DFT results

PbSeO3 [P21/m], +0.8% biaxial strain in the (001) plane | DFT-LDA | computed smallest direct gap 2.642 eV [experiment: unstrained PbSeO3 (P21/m): band gap 3.17 eV]
β-Si3N4 | HSE03 | computed smallest direct gap 5.687 eV [experiment: Si3N4 (cubic spinel, Fd-3m): band gap 4.8 eV (powder, soft X-ray absorption and emission spectroscopy)]
monoclinic Ti3SiO8 [C2/m] | GW (G₀W₀@PBE) | computed smallest direct gap 2.893 eV
rhombohedral Na3CuI4 [R-3m], at 1 gigapascals | HSEsol | computed smallest direct gap 3.353 eV